First-principles data

formula & space group & case & functional & volume per atom [Å³ per atom] & experiment \\
\hline
SnRh$_3$ & #221 & - & DFT (r2SCAN) & 15 & - \\
BaAgSb & P63/mmc & - & SOGGA & 30 & volume 30.99 Å³/atom (diffraction) \\
CsCl-type YMg & - & - & DFT (PBEsol) & 27 & volume 27.20 Å³/atom (diffraction) \\
TiHfS$_4$ & #164 & 3 + 3 superlattice & r2SCAN+D3(BJ) & 21 & - \\
La2Au2AlInGa4 & Pmm2 & 1 + 1 superlattice & DFT (PBEsol) & 21 & - \\
LuY & #164 & 2 + 2 superlattice & DFT (r2SCAN) & 31 & - \\
Ta4Pt4SiGe3 & Pm & - & DFT (PBEsol) & 16 & - \\
CaSrF$_4$ & #123 & 1 + 1 superlattice & DFT (r2SCAN) & 15 & - \\